Relaxed structures from a DFT study of Mn on Ga's site in Ga2O3 (C2/m); octahedral Ga site

They can include metastable forms, forms that only their symmetry keeps from distorting, and reference structures, such as a clean host or a free molecule. Many lattices were held, and may come from another functional.

A supercell with the defect (35 Ga, 1 Mn and 54 O atoms, charge +1, net moment 3 μB), relaxed in r2SCAN:
90
Lattice="0 9.1397 0 7.5287 4.5699 -5.651 -10.8849 0 -5.6579" pbc="T T T"
O -3.643 6.09 -9.934
O -3.642 9.139 -9.934
O -3.642 12.189 -9.935
Ga -2.658 4.569 -9.616
Ga -2.652 7.615 -9.641
Ga -2.652 10.663 -9.64
O -5.917 4.57 -9.111
O 0.253 6.011 -9.137
O -5.92 7.621 -9.104
O 0.201 9.14 -9.097
O -5.918 10.66 -9.104
O 0.252 12.269 -9.136
O -2.164 7.606 -7.865
O -2.165 10.672 -7.865
O -2.181 4.57 -7.848
Ga -5.45 4.57 -7.337
Ga 0.685 6.078 -7.309
Ga -5.432 7.627 -7.336
Ga 0.679 9.14 -7.314
Ga -5.43 10.653 -7.336
Ga 0.685 12.202 -7.308
O 1.67 7.608 -7.062
O 1.67 10.672 -7.062
O -4.462 3.044 -7.025
O 1.689 4.57 -7.028
O -4.462 6.097 -7.025
O -4.434 9.139 -7.029
Ga -8.686 1.532 -6.721
Ga -2.546 3.045 -6.689
Ga -8.671 4.569 -6.717
Ga 3.603 4.569 -6.697
Ga -2.545 6.093 -6.689
Ga -8.687 7.607 -6.72
Ga 3.59 7.614 -6.703
Ga -2.522 9.139 -6.707
Ga 3.591 10.664 -6.703
O -6.773 1.457 -5.987
O -0.654 3.047 -6.009
O -6.785 4.569 -6.015
O 5.489 4.569 -6.011
O -0.653 6.091 -6.008
O 5.489 7.617 -6.011
O -6.774 7.682 -5.986
O -0.65 9.139 -6.001
O 5.489 10.662 -6.011
O -8.824 3.025 -5.296
O -2.715 4.569 -5.29
O -8.824 6.113 -5.295
O 3.431 6.096 -5.303
O -2.717 7.62 -5.295
O -8.791 9.139 -5.251
O 3.423 9.139 -5.303
O -2.718 10.657 -5.295
O 3.431 12.182 -5.304
Mn -6.949 9.139 -4.655
Ga -6.954 3.062 -4.614
Ga -0.816 4.569 -4.594
Ga -6.954 6.078 -4.613
Ga 5.324 6.095 -4.611
Ga -0.815 7.616 -4.597
Ga 5.322 9.14 -4.617
Ga -0.815 10.662 -4.596
Ga 5.324 12.185 -4.612
O -5.062 3.045 -4.281
O 1.101 4.568 -4.263
O -5.061 6.094 -4.281
O 1.1 7.613 -4.271
O -5.095 9.139 -4.292
O 1.1 10.663 -4.272
Ga -4.054 1.53 -3.991
Ga 2.101 3.045 -3.987
Ga -4.055 4.569 -3.986
Ga 2.101 6.092 -3.987
Ga -4.053 7.609 -3.992
Ga 2.094 9.138 -3.983
O -1.171 3.045 -3.441
O -1.172 6.094 -3.441
O -1.172 9.139 -3.442
O -3.591 1.517 -2.219
O 2.591 3.041 -2.205
O -3.591 4.569 -2.211
O 2.591 6.097 -2.204
O -3.591 7.621 -2.22
O 2.557 9.138 -2.193
Ga -0.698 3.048 -1.664
Ga -0.698 6.091 -1.664
Ga -0.704 9.139 -1.667
O 0.299 1.521 -1.364
O 0.309 4.57 -1.372
O 0.299 7.619 -1.364

A supercell with the defect (63 Ga, 1 Mn and 96 O atoms, charge +1, net moment 3 μB), relaxed in r2SCAN:
160
Lattice="0 -12.1863 0 10.8849 0 5.6579 -2.7817 -6.0931 11.3065" pbc="T T T"
O -0.287 -10.668 1.369
O -0.289 -7.618 1.371
O -0.289 -4.568 1.371
O -0.287 -1.518 1.369
Ga 0.696 -12.186 1.693
Ga 0.7 -9.14 1.669
Ga 0.702 -6.093 1.669
Ga 0.7 -3.046 1.669
O 3.613 -10.744 2.17
O 3.564 -7.626 2.211
O 3.564 -4.56 2.212
O 3.613 -1.442 2.169
O 1.192 -9.147 3.441
O 1.177 -6.093 3.446
O 1.192 -3.038 3.441
O 1.188 -12.186 3.455
Ga 4.045 -10.678 3.995
Ga 4.039 -7.616 3.992
Ga 4.039 -4.57 3.992
Ga 4.045 -1.508 3.995
O 5.031 -9.15 4.246
O 5.031 -3.036 4.246
O 5.049 -12.186 4.272
O 5.036 -6.093 4.273
Ga 0.81 -13.71 4.614
Ga 6.959 -12.186 4.617
Ga 0.81 -10.662 4.614
Ga 6.949 -9.141 4.608
Ga 0.817 -7.618 4.605
Ga 6.952 -6.093 4.606
Ga 0.817 -4.568 4.604
Ga 6.95 -3.045 4.608
O 2.708 -13.707 5.291
O 8.843 -12.186 5.299
O 2.708 -10.665 5.291
O 8.843 -9.143 5.297
O 2.706 -7.617 5.303
O 8.846 -6.093 5.297
O 2.706 -4.569 5.303
O 8.843 -3.043 5.297
O 0.649 -12.186 6.011
O 6.783 -10.661 6.008
O 0.652 -9.141 6.008
O 6.782 -7.619 6.007
O 0.649 -6.093 6.012
O 6.783 -4.568 6.007
O 0.652 -3.045 6.008
O 6.783 -1.525 6.008
Ga 2.54 -12.187 6.702
Ga 8.677 -10.663 6.704
Ga 2.542 -9.138 6.701
Ga 8.677 -7.617 6.701
Ga 2.539 -6.094 6.699
Ga 8.677 -4.57 6.701
Ga 2.542 -3.05 6.701
Ga 8.677 -1.524 6.704
O -1.683 -13.713 7.038
O 4.452 -12.186 7.028
O -1.683 -10.66 7.038
O 4.452 -9.138 7.027
O -1.681 -7.617 7.044
O 4.449 -6.093 7.041
O -1.681 -4.569 7.044
O 4.452 -3.048 7.027
Ga -0.682 -15.233 7.321
Ga 5.448 -13.71 7.324
Ga -0.69 -12.186 7.319
Ga 5.448 -10.663 7.324
Ga -0.682 -9.14 7.321
Ga 5.451 -7.616 7.323
Ga -0.685 -6.093 7.324
Ga 5.451 -4.571 7.323
O 2.184 -13.712 7.858
O 8.323 -12.187 7.862
O 2.184 -10.661 7.858
O 8.326 -9.14 7.862
O 2.175 -7.614 7.868
O 8.325 -6.093 7.863
O 2.175 -4.573 7.868
O 8.326 -3.047 7.862
O -0.198 -15.237 9.104
O 5.911 -13.71 9.104
O -0.208 -12.186 9.097
O 5.911 -10.662 9.104
O -0.198 -9.134 9.105
O 5.915 -7.619 9.104
O -0.23 -6.093 9.117
O 5.915 -4.567 9.104
Ga 2.654 -13.709 9.634
Ga 8.786 -12.186 9.643
Ga 2.654 -10.664 9.634
Ga 8.788 -9.139 9.643
Ga 2.672 -7.608 9.632
Ga 8.799 -6.093 9.641
Ga 2.672 -4.579 9.632
Ga 8.788 -3.047 9.643
O 3.64 -15.236 9.944
O 9.788 -13.709 9.929
O 3.645 -12.187 9.934
O 9.788 -10.663 9.929
O 3.64 -9.137 9.944
O 9.792 -7.619 9.932
O 3.66 -6.093 9.947
O 9.792 -4.566 9.932
Ga -0.588 -16.745 10.247
Ga -0.588 -7.626 10.247
Ga 5.562 -15.231 10.264
Ga -0.572 -13.704 10.253
Ga 5.56 -12.186 10.265
Ga -0.572 -10.667 10.253
Ga 5.562 -9.141 10.265
Ga 5.578 -6.093 10.26
O 1.328 -16.822 10.979
O 7.451 -15.237 10.957
O 1.315 -13.721 10.95
O 7.451 -12.186 10.957
O 1.315 -10.651 10.951
O 7.451 -9.136 10.957
O 1.328 -7.55 10.978
O 7.459 -6.093 10.955
O -0.725 -15.259 11.67
O 5.39 -13.713 11.669
O -0.737 -12.186 11.664
O 5.39 -10.66 11.669
O -0.725 -9.112 11.67
O 5.386 -7.608 11.671
O -0.689 -6.093 11.713
O 5.386 -4.578 11.671
Ga 1.151 -15.214 12.346
Ga 1.151 -9.159 12.347
Mn 1.156 -6.093 12.309
Ga 7.286 -13.711 12.362
Ga 1.142 -12.187 12.361
Ga 7.286 -10.663 12.362
Ga 7.291 -7.617 12.36
Ga 7.291 -4.57 12.36
O 3.046 -15.236 12.685
O 3.049 -12.186 12.687
O 3.046 -9.137 12.685
O 3.009 -6.093 12.677
Ga 4.054 -16.75 12.974
Ga 4.052 -13.708 12.975
Ga 4.052 -10.664 12.975
Ga 4.053 -7.623 12.974
O 6.931 -15.236 13.521
O 6.934 -12.187 13.522
O 6.931 -9.137 13.521
O 6.933 -6.094 13.518
O 4.515 -16.763 14.747
O 4.515 -7.609 14.747
O 4.518 -13.713 14.752
O 4.518 -10.659 14.752
Ga 7.399 -15.232 15.297
Ga 7.408 -12.186 15.299
Ga 7.399 -9.14 15.297
Ga 7.394 -6.093 15.294
O 8.397 -16.76 15.599
O 8.406 -13.713 15.589
O 8.406 -10.659 15.589
O 8.397 -7.613 15.599

A supercell with the defect (35 Ga, 1 Mn and 54 O atoms, charge +1, net moment 3 μB), relaxed in HSE06:
90
Lattice="0 9.1259 0 7.529 4.563 -5.6313 -10.8985 0 -5.6559" pbc="T T T"
O -3.652 6.08 -9.921
O -3.651 9.126 -9.922
O -3.651 12.171 -9.922
Ga -2.677 4.563 -9.599
Ga -2.671 7.604 -9.626
Ga -2.671 10.648 -9.626
O -5.91 4.564 -9.092
O 0.262 5.998 -9.115
O -5.912 7.609 -9.085
O 0.209 9.126 -9.072
O -5.911 10.644 -9.085
O 0.261 12.254 -9.114
O -2.196 7.596 -7.853
O -2.197 10.656 -7.853
O -2.213 4.564 -7.834
Ga -5.453 4.564 -7.321
Ga 0.686 6.068 -7.289
Ga -5.434 7.616 -7.322
Ga 0.679 9.127 -7.293
Ga -5.433 10.637 -7.322
Ga 0.686 12.185 -7.289
O -4.476 3.04 -7.009
O 1.681 4.564 -7.005
O -4.477 6.088 -7.009
O 1.659 7.596 -7.041
O -4.446 9.126 -7.014
O 1.66 10.657 -7.041
Ga -8.704 1.531 -6.719
Ga -2.556 3.041 -6.679
Ga -8.685 4.563 -6.716
Ga 3.598 4.563 -6.684
Ga -2.556 6.085 -6.679
Ga -8.704 7.594 -6.719
Ga 3.585 7.603 -6.688
Ga -2.532 9.126 -6.698
Ga 3.585 10.649 -6.688
O -6.786 1.449 -5.986
O -0.663 3.043 -6.007
O -6.8 4.563 -6.018
O 5.485 4.563 -6.003
O -0.662 6.082 -6.006
O 5.485 7.606 -6.002
O -6.786 7.677 -5.985
O -0.661 9.126 -5.998
O 5.485 10.646 -6.002
O -8.833 3.02 -5.285
O -2.722 4.563 -5.271
O -8.833 6.106 -5.285
O 3.43 6.088 -5.28
O -2.725 7.608 -5.276
O 3.422 9.126 -5.279
O -2.726 10.643 -5.276
O 3.431 12.164 -5.28
O -8.796 9.126 -5.234
Mn -6.958 9.126 -4.655
Ga -6.965 3.058 -4.607
Ga -0.821 4.563 -4.583
Ga -6.965 6.068 -4.607
Ga 5.324 6.086 -4.594
Ga -0.82 7.605 -4.584
Ga 5.323 9.126 -4.6
Ga -0.82 10.646 -4.584
Ga 5.325 12.167 -4.594
O -5.071 3.041 -4.281
O 1.1 4.562 -4.258
O -5.071 6.084 -4.281
O 1.099 7.603 -4.266
O -5.106 9.126 -4.292
O 1.099 10.647 -4.266
Ga -4.072 1.528 -3.992
Ga 2.09 3.041 -3.983
Ga -4.072 4.563 -3.986
Ga 2.09 6.084 -3.983
Ga -4.072 7.598 -3.992
Ga 2.084 9.125 -3.977
O -1.155 3.041 -3.431
O -1.155 6.085 -3.43
O -1.156 9.126 -3.432
O -3.617 1.516 -2.223
O 2.57 3.036 -2.203
O -3.618 4.563 -2.214
O 2.57 6.089 -2.203
O -3.617 7.61 -2.224
O 2.534 9.126 -2.188
Ga -0.693 3.044 -1.658
Ga -0.693 6.082 -1.658
Ga -0.699 9.126 -1.661
O 0.295 1.519 -1.357
O 0.307 4.563 -1.366
O 0.295 7.608 -1.357

A supercell with the defect (35 Ga, 1 Mn and 54 O atoms, charge +1, net moment 3 μB), relaxed in PBEsol:
90
Lattice="0 9.148 0 7.5225 4.574 -5.6366 -10.8866 0 -5.6577" pbc="T T T"
O -3.649 6.095 -9.922
O -3.649 9.148 -9.921
O -3.649 12.201 -9.922
Ga -2.666 4.574 -9.604
Ga -2.664 7.622 -9.627
Ga -2.663 10.674 -9.627
O -5.932 4.575 -9.101
O 0.245 6.009 -9.125
O -5.932 7.629 -9.094
O 0.185 9.149 -9.083
O -5.931 10.67 -9.093
O 0.243 12.288 -9.124
O -2.162 7.612 -7.856
O -2.162 10.682 -7.856
O -2.181 4.574 -7.838
Ga -5.451 4.575 -7.331
Ga 0.681 6.083 -7.298
Ga -5.435 7.636 -7.329
Ga 0.674 9.149 -7.304
Ga -5.434 10.662 -7.328
Ga 0.682 12.215 -7.297
O 1.661 7.615 -7.054
O 1.662 10.683 -7.054
O -4.469 3.047 -7.019
O 1.682 4.575 -7.015
O -4.47 6.104 -7.019
O -4.438 9.148 -7.022
Ga -8.689 1.531 -6.719
Ga -2.552 3.049 -6.685
Ga -8.673 4.573 -6.718
Ga 3.597 4.574 -6.688
Ga -2.552 6.099 -6.685
Ga -8.69 7.616 -6.719
Ga 3.583 7.621 -6.694
Ga -2.526 9.148 -6.703
Ga 3.584 10.674 -6.694
O -6.776 1.453 -5.98
O -0.659 3.05 -6
O -6.788 4.574 -6.012
O 5.483 4.574 -5.998
O -0.658 6.096 -5.999
O 5.483 7.624 -5.998
O -6.777 7.695 -5.979
O -0.655 9.148 -5.992
O 5.483 10.672 -5.998
O -8.827 3.028 -5.294
O -2.722 4.574 -5.285
O -8.827 6.121 -5.294
O 3.424 6.103 -5.294
O -2.723 7.628 -5.29
O -8.792 9.148 -5.251
O 3.415 9.148 -5.294
O -2.724 10.668 -5.29
O 3.424 12.193 -5.294
Mn -6.951 9.148 -4.65
Ga -6.958 3.064 -4.61
Ga -0.821 4.574 -4.585
Ga -6.958 6.085 -4.61
Ga 5.318 6.101 -4.597
Ga -0.82 7.624 -4.586
Ga 5.316 9.149 -4.603
Ga -0.821 10.673 -4.587
Ga 5.318 12.197 -4.597
O -5.066 3.047 -4.279
O 1.098 4.573 -4.252
O -5.065 6.1 -4.279
O 1.096 7.62 -4.265
O -5.102 9.148 -4.291
O 1.096 10.673 -4.265
Ga -4.062 1.53 -3.99
Ga 2.093 3.047 -3.978
Ga -4.063 4.574 -3.984
Ga 2.093 6.099 -3.978
Ga -4.062 7.617 -3.99
Ga 2.085 9.147 -3.976
O -1.182 3.049 -3.436
O -1.181 6.1 -3.435
O -1.182 9.149 -3.437
O -3.587 1.518 -2.221
O 2.595 3.042 -2.199
O -3.588 4.573 -2.212
O 2.595 6.104 -2.199
O -3.587 7.628 -2.221
O 2.561 9.147 -2.19
Ga -0.696 3.051 -1.663
Ga -0.696 6.097 -1.663
Ga -0.702 9.149 -1.666
O 0.297 1.523 -1.364
O 0.308 4.575 -1.37
O 0.297 7.627 -1.363
